DFT results

Within PET-MAD-S 1.6 (machine-learned potential), hafnium nickel silicide (Hf2Ni3Si4) in #64 (+3% isotropic strain within the (001) plane) is found to have a cell volume per atom of 13.8 A^3/atom. Within DFT-PBEsol, intermetallic TiMo3 in #166 is found to have a cell volume per atom of 15.3 A^3/atom. Within DFT-PBEsol, zirconium titanium oxide (ZrTiO4) in #31 is found to have a cell volume per atom of 18.7 A^3/atom. cesium niobium sulfide (CsNbS3) in #221 was studied in vdW-DF-cx, where its cell volume per atom equals 23.5 A^3/atom. Within DFT-PBEsol, MoCrGe2S2 in P2/m (-3% biaxial strain in the (001) plane) is found to have a cell volume per atom of 16.6 A^3/atom. Within DFT-r2SCAN, Hf2ZrTi2O10 in R3m is found to have a cell volume per atom of 10.2 A^3/atom. Within MACE-MPA-0 (machine-learned potential), SnSi3C2Ge2 in #25 (remark: doubtful: it relaxed to a cell whose proportions differ from the given one's by over 8%) is found to have a cell volume per atom of 16.7 A^3/atom. potassium bismuth titanium oxide (KBiTi2O6) in #225 was studied in DFT-r2SCAN, where its cell volume per atom equals 11.8 A^3/atom. Within DFT (LDA), AuLaSSe in #38 (at p = 1 GPa) is found to have a cell volume per atom of 21.7 A^3/atom. Ge5Sn in #44 was studied in GFN1-xTB (tight binding), where its cell volume per atom equals 25.4 A^3/atom. barium zirconium tin oxide (Ba2ZrSnO6) in #225 was studied in rigid-ion Morse (force field), where its cell volume per atom equals 14.4 A^3/atom. Si7C in #8 was studied in DFT-r2SCAN, where its cell volume per atom equals 17.4 A^3/atom. Within DFT-PBEsol, Ti3TaSi8 in Cm is found to have a cell volume per atom of 14.1 A^3/atom. Within DFT-PBEsol, K2Cu2Cl3Br3 in Cm is found to have a cell volume per atom of 24.8 A^3/atom. HfW2CN2 in #156 (at p = 2 GPa) was studied in DFT-PBEsol, where its cell volume per atom equals 12.7 A^3/atom. Within SCAN, cubic K3Bi in #225 is found to have a cell volume per atom of 38.8 A^3/atom. When K3Bi (P63/mmc) is measured, the volume is 45.17 Å³/atom (diffraction). Within DFT-PBEsol, CdZnSSe in P3m1 is found to have a cell volume per atom of 24.1 A^3/atom. PdSe2 in Pa-3 was studied in DFT-PBE, where its cell volume per atom equals 20.5 A^3/atom. When PdSe2 (Pbca) is measured, the volume is 21.20 Å³/atom (diffraction). Within DFT-PBE, tin silicide (SnSi3) in #160 is found to have a cell volume per atom of 24.1 A^3/atom. InCu3O2 in R-3m was studied in DFT-PBEsol, where its cell volume per atom equals 15.4 A^3/atom. SrPbNb2O6 in P4/mmm (+1% biaxial strain in the (001) plane) was studied in SevenNet-l3i5 (machine-learned potential), where its cell volume per atom equals 14.0 A^3/atom. Within PET-OMat-S (machine-learned potential), Fe2CTe in #26 is found to have a cell volume per atom of 12.9 A^3/atom. titanium nickel silicide (TiNiSi2) in #123 (-1% isotropic strain within the (001) plane) was studied in DFT-PBE, where its cell volume per atom equals 12.7 A^3/atom. Within DFT-PBEsol, CdGeP2 in R3m (at 12 GPa) is found to have a cell volume per atom of 19.9 A^3/atom. When CdGeP2 (I-42d) at ambient pressure is measured, the volume is 22.15 Å³/atom (diffraction).